r2SCAN predicts that CaCuAs2 (Pnma, #62) has a cell volume per atom of 19.9 Å³ per atom.
r2SCAN predicts that ZrNi2Si2 (I4/mmm) has a cell volume per atom of 13.6 Å³ per atom. When it is measured, the volume is 13.61 Å³/atom (diffraction).
r2SCAN predicts that Y3InO6 (Cmc21, #36) has a cell volume per atom of 13.8 Å³ per atom.
r2SCAN gives Sc2HfN3 (Immm) a cell volume per atom of 11.4 Å³ per atom.